Calculated properties

According to PBE0@PBE, MgGeN2 in R3m, no. 160 (under biaxial strain of -0.75% in the (0001) plane) has a calculated smallest direct gap of 2.236 eV. When MgGeN2 (Pna21) is measured, the band gap is 4.28 eV (film, optical transmittance).
At the r2SCAN0 level, MgPbSe2 in R3m shows a calculated smallest direct gap of 3.047 eV.
At the HSE06 hybrid DFT level, Hf2S3Se in P3m1, no. 156 ((0001) plane strained biaxially by +3%, remaining dimensions unchanged) shows a calculated smallest direct gap of 2.319 eV.
According to rev-vdW-DF2, GeBiSbS4 in R3m, no. 160 (under biaxial strain of -1% in the (0001) plane) has a calculated smallest direct gap of 0.238 eV.
At the HSE06 hybrid DFT level, cubic perovskite LaScO3 in Pm-3m, no. 221 shows a calculated smallest direct gap of 4.175 eV. Measurements on LaScO3 (Pnma) find a band gap of 6.0 eV (onset of optical conductivity).
At the DFT (PBE) level, gaspéite (NiCO3) ((0001) plane strained biaxially by +1%, remaining dimensions unchanged) shows a calculated smallest direct gap of 1.660 eV.
According to HSE06 hybrid DFT, MgSO in R3m, no. 160 (under biaxial strain of -0.8% in the (0001) plane) has a calculated smallest direct gap of 0.497 eV.
According to HSEsol, SrCaTi2O6 in Cmcm, no. 63 has a calculated smallest direct gap of 3.470 eV.
At the DFT (PBE) level, GaAlN2 in P3m1, no. 156 shows a calculated smallest direct gap of 2.687 eV.
According to HSE06@PBE, ZrSSe in C2/m, no. 12 has a calculated smallest direct gap of 1.278 eV.
According to TASK, TiSnS4 in P-3m1 (at 1 GPa) has a calculated smallest direct gap of 0.802 eV.
According to r2SCAN+D3(BJ), In6TeSe2S3 in Cm, no. 8 (uniaxial [100] strain of -2.4%) has a calculated smallest direct gap of 0.928 eV.
At the PBE0@PBE level, ordered chalcopyrite ZnSnP2 (under uniaxial strain of +3% in the [001] direction, other dimensions fixed) shows a calculated smallest direct gap of 2.055 eV. In experiments on unstrained ZnSnP2 (chalcopyrite, I-42d), the band gap is 1.66 eV (at Γ).
According to HSE06 hybrid DFT, NbVWO8 in Cm, no. 8 has a calculated smallest direct gap of 3.075 eV.
According to LDA (VWN), TiHfO4 in Cmmm (on the lattice of GeHfO4) has a calculated smallest direct gap of 2.192 eV.
According to PBE0@PBE, a freestanding sheet of InGaS2 has a calculated smallest direct gap of 3.686 eV.
At the HSE06@PBE level, InGa3N4 in Pm, no. 6 shows a calculated smallest direct gap of 1.933 eV. In the lab, InGa3N4 (alloy, P63mc) shows a band gap of 2.55 eV (film, 105 nm, 295 K, optical transmission).
At the r2SCAN0 level, Hf2TiS3Se3 in P3m1, no. 156 (under biaxial strain of +1.2% in the (0001) plane) shows a calculated smallest direct gap of 1.819 eV.
At the GW (G₀W₀@LDA) level, rhombohedral BaTiO3 in R3m shows a calculated smallest direct gap of 4.786 eV. Experimentally, BaTiO3 (tetragonal, P4mm) has a smallest direct gap of 3.13 eV (single crystal, 298 K, from k^2 extrapolation, optical absorption edge).
According to HSE06@PBE, Sr6SiGeO2 in Imm2, no. 44 has a calculated smallest direct gap of 0.642 eV.
According to GW (G₀W₀@PBE), Sc2InN3 in P-3m1 (+2% uniaxial strain along [0001], other dimensions held) has a calculated smallest direct gap of 3.105 eV.
At the AM05 level, smithsonite (ZnCO3) in R-3c (-1.2% uniaxial strain along [0001]) shows a calculated smallest direct gap of 4.810 eV.
According to rSCAN, InP3O9 in Cc has a calculated smallest direct gap of 5.416 eV.
According to GW (G₀W₀@PBE), InAlAsP in Pmm2 has a calculated smallest direct gap of 1.763 eV.